{"compound": "LaCu2Ag3", "space_group": "P6/mmm", "method": "SevenNet-l3i5 (machine-learned potential)", "bulk modulus B [GPa]": 81}
{"compound": "Zn3CdBi2P2N8", "space_group": "#1", "system": "cell parameters taken from Zn3CdIn2P2N8", "method": "HSE06", "calculated E_g [eV]": 2.05}
{"compound": "Ti2Mo2Ru", "space_group": "#139", "method": "HSE06", "remark": "without LO-TO splitting", "maximum zone-center phonon frequency (no LO-TO splitting) [cm⁻¹]": 355}
{"compound": "3R-molybdenum diselenide", "system": "under uniaxial strain of +1.5% in the [1-100] direction, other dimensions fixed", "measured": "unstrained MoSe2 (P63/mmc): smallest direct gap 1.54 eV (spectroscopic ellipsometry)", "method": "rVV10", "calculated smallest direct gap [eV]": 1.300}
{"compound": "ordered Hg0.6Zn0.4S", "space_group": "#160", "method": "HISS+SOC", "calculated smallest direct gap [eV]": 1.385}
{"compound": "barium cyanamide", "space_group": "#166", "system": "(0001) plane strained biaxially by -1%", "method": "r2SCAN", "strain-induced change in total energy [meV/atom]": 1.125, "mean in-plane stress (negative in compression) [GPa]": -0.719}
{"compound": "LaAu2ZnGa", "space_group": "#119", "method": "PBEsol", "density of states within about 0.2 eV of the Fermi energy [states/eV per atom]": 0.624, "directionally averaged bare plasma frequency [eV]": 5.223, "intraband plasma energy for polarisation parallel to the basal plane [eV]": 5.689, "intraband plasma frequency ω_p (E ∥ c) [eV]": 4.138, "mean ρ_0 × λ over crystal directions [10⁻¹⁶ Ω m²]": 11.09, "product of resistivity and electron mean free path in the ab plane [10⁻¹⁶ Ω m²]": 9.174}
{"compound": "BaCuAgGeS3Se", "space_group": "#1", "system": "cell parameters taken from SrCuAgGeS3Se", "method": "HSE06", "remark": "without LO-TO splitting", "maximum zone-center phonon frequency (no LO-TO splitting) [cm⁻¹]": 412}
{"compound": "strontium orthogermanate", "space_group": "#70", "method": "HSE06+BSE", "refractive index at 589 nm including excitonic effects": 1.836}
{"compound": "Al2Ga3P3Se3", "space_group": "#6", "method": "HSE06", "E_f [eV per atom]": -0.70}
{"compound": "BeHg3S2Se2", "space_group": "#42", "system": "+2% equibiaxial strain in (001), other strain components zero", "method": "vdW-DF-cx", "remark": "doubtful: the gap is so narrow that the bands may be crossed or inverted", "calculated smallest direct gap [eV]": 0.120}
{"compound": "rubidium hydrosulfide", "space_group": "#11", "system": "(010) plane strained biaxially by +0.75%", "method": "r2SCAN", "d_max from S to its first coordination shell [Å]": 1.345}
{"compound": "TlIn2H3F6", "space_group": "#12", "method": "HISS", "calculated E_g [eV]": 3.46}
{"compound": "HfZr2SnO8", "space_group": "#111", "method": "vdW-DF3-opt2", "cell volume per atom [Å^3/atom]": 11.2}
{"compound": "CrB-type molybdenum monoboride", "measured": "band gap 0 eV (β, metallic, no gap)", "method": "WC", "calculated E_g [eV]": 0.00}
{"compound": "cesium silver bismuth chloride double perovskite", "space_group": "#225", "system": "(001) plane strained biaxially by -2.4%", "measured": "unstrained Cs2AgBiCl6 (Fm-3m): volume 31.43 Å³/atom (293 K, diffraction)", "method": "r2SCAN", "cell volume per atom [Å^3/atom]": 30.8}